Computed values

[PBEsol] BaSr2CaO4 [Cmmm]: one-third of the trace of the high-frequency dielectric tensor = 4.044, directionally averaged long-wavelength refractive index = 2.011
[HSE06] Mo3Pb [Pm-3n]: ΔE_f = 0.45 eV per atom
[rSCAN] CsRbH2Cl4 [I422]: theoretical band gap = 6.07 eV
[MS-PBEl] TiNbWN₃ [Cm]: average DOS within approximately ±0.2 eV of the Fermi level = 0.084 states/eV per atom
[QSGW] layered hexagonal MgMoN₂: theoretical band gap = 1.42 eV
[PET-OMat-S (machine-learned potential)] Ta₂CrFe [Fm-3m], +1% biaxial strain in the (001) plane: volume = 14.7 Å³/atom
[r2SCAN] strontium pyrotantalate [Cmcm], at 20 GPa: theoretical band gap = 3.14 eV [expt.: Sr2Ta2O7 (Cmcm) at ambient pressure: band gap = 4.6 eV]
[PBEsol] TiRu₂P₂ [I4/mmm]: ΔE_f = -0.74 eV per atom
[MACE-MPA-0 (machine-learned potential)] YLu₃O₈ [Cm]: ΔE_f = -3.19 eV per atom
[PBEsol] CeIrCoO6 [P312]: total magnetic moment per atom = 0.22 Bohr magnetons per atom
[SevenNet-0 (machine-learned potential)] AuCd-type NbPt, +1.6% uniaxial strain along [001], other dimensions held: lowest optical phonon frequency at Γ (imaginary shown as negative) = 62.48 cm^-1
[PBEsol] Cs₃KPb₄O₆ [R3]: static dielectric constant κ = 10.7
[HSE06+D3] TiAs₂S₆ [R3], +1.5% biaxial strain in the (0001) plane, other dimensions held (remark: without LO-TO splitting): highest-frequency Γ mode without LO–TO splitting = 417 cm^-1
[N12] NbNi2Ga [Fm-3m], on the lattice of VNi2Ga: lowest optical phonon frequency at Γ (imaginary shown as negative) = 182.8 cm^-1
[HSE06] Sn₃C [P6₃mc]: average DOS within approximately ±0.2 eV of the Fermi level = 0.381 states/eV per atom
[r2SCAN] AgZnScSe₃ [Cm]: theoretical band gap = 1.73 eV
[HSE06] HgZn2CdSSe3 [Cm], +0.75% biaxial strain in the (001) plane (remark: without LO-TO splitting): highest-frequency Γ mode without LO–TO splitting = 266 cm^-1
[r2SCAN] SrSb₂SnO₆ [R3] (remark: doubtful; without LO-TO splitting): highest-frequency Γ mode without LO–TO splitting = 712 cm^-1
[r2SCAN] TiCoGe [P-62m], +3.6% biaxial strain in the (0001) plane (remark: doubtful; without LO-TO splitting): highest-frequency Γ mode without LO–TO splitting = 308 cm^-1
[r2SCAN+D3(BJ)] K₂Bi₂O₂SSe [P4mm]: lowest optical phonon frequency at Γ (imaginary shown as negative) = -57.99 cm^-1
[r2SCAN] CdZn5S4Se2 [P3m1], at 0.5 GPa: ΔV/V_0 = -0.697 %
[PBEsol] ThSi2-type YSi2 [I41/amd], -3% uniaxial strain along [100]: average DOS within approximately ±0.2 eV of the Fermi level = 0.378 states/eV per atom, σ (uniaxial, tension positive) = -2.666 GPa
[PBEsol] MgCuZn [Imma]: volume = 14.7 Å³/atom
[TPSS] W₃Mo [Ama2] (remark: doubtful): average DOS within approximately ±0.2 eV of the Fermi level = 0.359 states/eV per atom
[PBEsol] strontium hafnium oxide [Cmcm], +1% biaxial strain in the (001) plane: volume = 13.7 Å³/atom
[PBEsol] AgAuO₂ [Pmmm]: volume = 14.8 Å³/atom
[PBEsol+D3(BJ)] Ba₂MgO₃ [Immm] (remark: doubtful): hole effective mass m_h* harmonically averaged over directions = 1.387 m_0
[r2SCAN] HgCdC₄N₄S₄ [I-4] (remark: without LO-TO splitting): highest-frequency Γ mode without LO–TO splitting = 2202 cm^-1 [expt.: highest zone-centre phonon = 2120 cm⁻¹ (FTIR absorption)]
[rSCAN] cubic mercury(II) telluride [F-43m], +2% uniaxial strain along [111]: energy relative to the unstrained structure = 2.239 meV/atom, σ (uniaxial, tension positive) = 1.038 GPa
[PBEsol] Ba₂AuAs [Fm-3m]: lowest optical phonon frequency at Γ (imaginary shown as negative) = 56.82 cm^-1
[HSE06] CdI2-type silicon(IV) sulfide: theoretical band gap = 2.27 eV
[vdW-DF2] NaCaScF₆ [P3]: volume = 12.0 Å³/atom